Simulation summary

MnN (I4/mmm), +2% biaxial strain in the (100) plane by r2SCAN -> volume 9.5 Å3/atom
Pd<sub>3</sub>Au (Cmmm) by MACE-MPA-0 (machine-learned potential) -> volume 16.1 Å3/atom
FeCuBr<sub>2</sub>I<sub>2</sub> (P1), -2% biaxial strain in the (010) plane by PET-OMat-S (machine-learned potential) -> volume 34.9 Å3/atom
δ′-dititanium nitride, +2.4% uniaxial strain along [001] by OFR2 -> volume 12.7 Å3/atom [measured: unstrained Ti2N (I41/amd): volume 12.58 Å³/atom (diffraction)]
Cu<sub>2</sub>SrSiS<sub>4</sub> (P-42c) by r2SCAN -> volume 21.2 Å3/atom
Al<sub>4</sub>Ni<sub>2</sub>CoRh (Amm2) by PBEsol -> volume 12.0 Å3/atom
Co<sub>5</sub>Ta (Cmmm), spins alternating (100) planes by PBEsol -> volume 11.0 Å3/atom
Nb<sub>4</sub>Mn (C2/m) by r2SCAN -> volume 16.5 Å3/atom
lonsdaleite germanium by LDA -> volume 22.3 Å3/atom [measured: Ge (Fd-3m): volume 22.63 Å³/atom (298 K, diffraction)]
TiCu<sub>2</sub>O<sub>4</sub> (Fd-3m) by PBEsol -> volume 10.4 Å3/atom
ordered PbCd<sub>0.5</sub>Zn<sub>0.5</sub>Se<sub>2</sub> (Pm), at 0.5 GPa by PET-MAD-S 1.6 (machine-learned potential) -> volume 30.9 Å3/atom
InLaSr<sub>2</sub>Te<sub>4</sub> (P2/m) by PBEsol+D3 -> volume 34.8 Å3/atom
NiRu<sub>2</sub>Nb (P4/mmm), -3.6% biaxial strain in the (100) plane by r2SCAN -> volume 13.2 Å3/atom
Rb<sub>2</sub>SiSb<sub>2</sub> (Ibam), +1% biaxial strain in the (010) plane by HSE06 -> volume 40.3 Å3/atom
CoZrSi (Pnma) by r²SCAN+rVV10 -> volume 14.5 Å3/atom
W<sub>3</sub>NbS<sub>3</sub>Se<sub>5</sub> (P3m1) by rev-vdW-DF2 -> volume 19.8 Å3/atom
Ag<sub>3</sub>PdSr<sub>4</sub> (R-3m) by HSE06 -> volume 29.8 Å3/atom
Ni<sub>2</sub>Mg<sub>2</sub>Si<sub>3</sub> (C2/m), at 8 GPa by MACE-MPA-0 (machine-learned potential) -> volume 13.3 Å3/atom
NiRuVSi<sub>3</sub> (Pmm2) by r2SCAN -> volume 14.2 Å3/atom
lead dioxide (I4<sub>1</sub>/amd), +1% biaxial strain in the (100) plane by PBEsol -> volume 16.3 Å3/atom [measured: unstrained PbO2 (P42/mnm): volume 13.87 Å³/atom (diffraction)]
TlMnNb<sub>6</sub> (Pm-3) by HSE06 -> volume 17.3 Å3/atom
Ti<sub>3</sub>C<sub>2</sub>N (Immm), at 9 GPa by r2SCAN -> volume 9.6 Å3/atom
Ni<sub>2</sub>Ir<sub>5</sub>Fe<sub>2</sub>Si (P4/mmm) by LDA -> volume 12.2 Å3/atom
ordered LaFeSi<sub>0.5</sub>Ge<sub>1.5</sub> (P-1) by PBEsol -> volume 18.5 Å3/atom